DFT results

compound  symmetry  functional  remark  result  observed
Eu₂O₆S  C2/c  rVV10  -  lattice parameter a 13.836 Å; unit-cell edge length b 4.238 Å; c-axis length 8.225 Å; angle β between lattice vectors a and c 107.57 degrees  -
MnCu₆La₄S₁₀  P-1  PBE+D3  D3 may have made this false  lattice parameter a 6.460 Å; unit-cell edge length b 7.246 Å; c-axis length 8.738 Å; lattice angle α 83.30 degrees; angle β between lattice vectors a and c 74.32 degrees; unit-cell parameter γ 89.89 degrees  -
MgNaF₃  Pnma  DFT-LDA  -  lattice parameter a 5.403 Å; unit-cell edge length b 7.497 Å; c-axis length 5.230 Å  a = 5.485, b = 7.656, c = 5.349 Å (225 K, diffraction, on the paper's own axes)
LiAlO2  P41212  BLYP  -  lattice parameter a 5.259 Å; c-axis length 6.306 Å  a = 5.181, c = 6.309 Å (γ-NaAlO2 type)
hcp Co  P6₃/mmc  MS2  -  lattice parameter a 2.464 Å; c-axis length 4.080 Å  a = 2.507, c = 4.069 Å (hcp, 298 K)
CsOH  Cmc2₁  HSEsol  -  lattice parameter a 4.295 Å; unit-cell edge length b 11.186 Å; c-axis length 4.395 Å  -
alpha-AuTi  -  DFT (PBE)  -  lattice parameter a 3.350 Å; c-axis length 6.112 Å  a = 3.335, c = 6.028 Å
AgZr₂  I4/mmm  B3LYP  -  lattice parameter a 3.301 Å; c-axis length 12.177 Å  a = 3.246, c = 12.004 Å (diffraction)
CaMgSi  Pnma  r²SCANh  -  lattice parameter a 7.468 Å; unit-cell edge length b 4.432 Å; c-axis length 8.262 Å  a = 7.475, b = 4.427, c = 8.315 Å (296 K, diffraction, on the paper's own axes)
Cs2TlAgBr6  Fm-3m  PBE0  -  lattice parameter a 11.218 Å  a = 11.08 Å
Cu₄O₃  I4₁/amd  LAK  -  lattice parameter a 5.923 Å; c-axis length 9.949 Å  a = 5.837, c = 9.932 Å
Heusler SnTiRu₂  -  PBE0  -  lattice parameter a 6.223 Å  -
AlB2-type MgB2  P6/mmm  r²SCAN+rVV10  -  lattice parameter a 3.066 Å; c-axis length 3.506 Å  a = 3.086, c = 3.521 Å (hexagonal, P6/mmm, powder, 300 K, diffraction)
demicheleite-(I) (BiSI)  Pnma  r²SCAN+rVV10  -  lattice parameter a 8.578 Å; unit-cell edge length b 4.174 Å; c-axis length 10.357 Å  a = 8.516, b = 4.176, c = 10.264 Å (powder, 300 K, synchrotron XRD, on the paper's own axes)
magnesite (MgCO₃)  R-3c  revPBE  -  lattice parameter a 4.724 Å; c-axis length 15.495 Å  a = 4.633, c = 15.016 Å (magnesite)
LaCuOTe  P4/nmm  SCAN  -  lattice parameter a 4.160 Å; c-axis length 9.332 Å  a = 4.178 Å (single crystal, 153 K, single-crystal X-ray diffraction)